compound	symmetry	system	theory	result	measured
ZrHfCN	No. 8	+3% equibiaxial strain in (010)	DFT (r2SCAN)	a-axis length 11.14 Å; b 3.216 Å; c lattice constant 5.819 Å; density 9.568 g/cm^3; mean nearest-neighbour distance 2.310 Å; shortest Zr nearest-neighbour distance 2.307 Å	-
Sn5GeSi4	Imm2	-2% biaxial strain in the (001) plane	DFT-LDA	a-axis length 4.146 Å; b 20.60 Å; c lattice constant 6.076 Å; density 4.984 g/cm^3; mean nearest-neighbour distance 2.505 Å; shortest Sn nearest-neighbour distance 2.553 Å	-
Nb7Co6	R-3m	-1% uniaxial strain along [0001]	DFT (PBEsol)	a-axis length 4.927 Å; c lattice constant 25.48 Å; density 9.333 g/cm^3; mean nearest-neighbour distance 2.505 Å; shortest Nb nearest-neighbour distance 2.474 Å; longest center-to-vertex distance in the Nb coordination polyhedron 3.122 Å	-
Cd2Hg3SeTe4	Imm2	-	DFT (r2SCAN)	a-axis length 4.606 Å; b 22.97 Å; c lattice constant 6.470 Å; density 6.871 g/cm^3; mean nearest-neighbour distance 2.779 Å	-
TiVSn2S8	No. 12	-	DFT (PBEsol)	a-axis length 12.16 Å; b 7.428 Å; c lattice constant 6.641 Å; density 3.912 g/cm^3; mean nearest-neighbour distance 2.416 Å; lattice parameter β (conventional cell) 123.0 °	-
RuNiSi4	No. 123	-	DFT (PBE)	a-axis length 3.882 Å; c lattice constant 5.676 Å; density 5.282 g/cm^3; mean nearest-neighbour distance 2.375 Å; shortest Si nearest-neighbour distance 2.360 Å; longest center-to-vertex distance in the Si coordination polyhedron 2.991 Å	-
SrRuO3	No. 140	-0.8% equibiaxial strain in (001)	DFT (PBEsol)	a-axis length 5.439 Å; c lattice constant 7.965 Å; density 6.673 g/cm^3; mean nearest-neighbour distance 2.078 Å; shortest Sr nearest-neighbour distance 2.516 Å; longest center-to-vertex distance in the Sr coordination polyhedron 3.048 Å	unstrained SrRuO3 (orthorhombic, Pnma): density = 6.484 g/cm³
HfTaV2Si4	No. 47	-	DFT (PBE)	a-axis length 3.517 Å; b 4.484 Å; c lattice constant 7.580 Å; density 7.969 g/cm^3; mean nearest-neighbour distance 2.574 Å	-
Ca3SiO	Imma	-1% biaxial strain in the (001) plane	DFT (PBE)	a-axis length 6.607 Å; b 9.348 Å; c lattice constant 6.741 Å; density 2.622 g/cm^3; mean nearest-neighbour distance 2.502 Å; shortest Ca nearest-neighbour distance 2.358 Å	Ca3SiO (Imma): a = 6.668, b = 9.43, c = 6.668 Å (single crystal, 295 K, single-crystal XRD, on the paper's own axes)
Zn2As2O7	C2/m	+1.2% biaxial strain in the (010) plane	DFT (PBE)	a-axis length 6.857 Å; b 8.500 Å; c lattice constant 4.934 Å; density 4.689 g/cm^3; mean nearest-neighbour distance 1.777 Å; shortest As nearest-neighbour distance 1.710 Å	-
ordered Hf0.5Ti0.5NbN2	No. 10	-0.5% strain applied along the [001] axis	DFT (PBEsol)	a-axis length 5.344 Å; b 3.083 Å; c lattice constant 5.356 Å; density 9.336 g/cm^3; mean nearest-neighbour distance 2.159 Å; shortest Ti nearest-neighbour distance 2.133 Å	-
ordered Ba0.5Sr0.5TiO3	No. 38	+1% equibiaxial strain in (010)	DFT (PBEsol)	a-axis length 7.925 Å; b 5.561 Å; c lattice constant 5.657 Å; density 5.551 g/cm^3; mean nearest-neighbour distance 2.064 Å; shortest Ti nearest-neighbour distance 1.872 Å	-
Cs3Bi2	No. 15	-1% strain applied along the [100] axis	DFT (PBEsol)	a-axis length 9.812 Å; b 10.40 Å; c lattice constant 10.01 Å; density 5.489 g/cm^3; mean nearest-neighbour distance 3.497 Å; shortest Bi nearest-neighbour distance 2.939 Å	Cs3Bi2 (C2/c): a = 10.078, b = 10.321, c = 10.145 Å (on the paper's own axes)
LuNbSe6	No. 6	-	PBE+D3(BJ)	a-axis length 5.284 Å; b 3.571 Å; c lattice constant 9.479 Å; density 6.922 g/cm^3; mean nearest-neighbour distance 2.597 Å; lattice parameter β (conventional cell) 95.78 °	-
TiNb2N3	No. 12	+1.5% equibiaxial strain in (001)	DFT (PBEsol)	a-axis length 10.34 Å; b 3.086 Å; c lattice constant 8.639 Å; density 7.413 g/cm^3; mean nearest-neighbour distance 2.134 Å; shortest Ti nearest-neighbour distance 2.098 Å	-
NiSO3F	No. 14	-	PBE+U	a-axis length 4.857 Å; b 5.452 Å; c lattice constant 12.34 Å; lattice parameter β (conventional cell) 109.2 °	-
Na3Eu3GaAs4	No. 186	-	PBE+U	a-axis length 9.654 Å; c lattice constant 7.498 Å	-
CaPt3O6	No. 65	-	DFT (PBEsol)	a-axis length 7.198 Å; b 10.13 Å; c lattice constant 3.225 Å; density 10.19 g/cm^3; mean nearest-neighbour distance 2.024 Å	-
FeNi3B3	No. 9	+1.6% equibiaxial strain in (001)	DFT (PBE)	a-axis length 6.475 Å; b 4.994 Å; c lattice constant 7.692 Å; density 7.219 g/cm^3; mean nearest-neighbour distance 1.986 Å; shortest Fe nearest-neighbour distance 2.029 Å	-
ordered MgIn0.5Ga1.5O4	No. 166	-0.8% equibiaxial strain in (0001)	DFT (PBEsol)	a-axis length 5.928 Å; c lattice constant 15.07 Å; density 5.436 g/cm^3; mean nearest-neighbour distance 1.996 Å; shortest Ga nearest-neighbour distance 1.996 Å; longest center-to-vertex distance in the Ga coordination polyhedron 2.041 Å	-
PtNiV2O6	No. 55	-	PBE+U	a-axis length 7.394 Å; b 9.908 Å; c lattice constant 2.999 Å	-
HfSeTe	No. 10	+2.4% strain applied along the [100] axis	PBE+D3(BJ)	a-axis length 6.590 Å; b 3.784 Å; c lattice constant 6.539 Å; density 7.848 g/cm^3; mean nearest-neighbour distance 2.736 Å; shortest Te nearest-neighbour distance 2.870 Å	-
CrNbN2	P4/mmm	+0.8% uniaxial strain along [001]	DFT (PBEsol)	a-axis length 3.023 Å; c lattice constant 4.253 Å; density 7.386 g/cm^3; mean nearest-neighbour distance 2.126 Å; shortest N nearest-neighbour distance 2.126 Å; longest center-to-vertex distance in the N coordination polyhedron 2.138 Å	-
Sc5AlN6	No. 12	-0.8% equibiaxial strain in (001)	DFT (PBE)	a-axis length 16.18 Å; b 3.119 Å; c lattice constant 5.479 Å; density 4.263 g/cm^3; mean nearest-neighbour distance 2.186 Å; shortest Sc nearest-neighbour distance 2.194 Å	-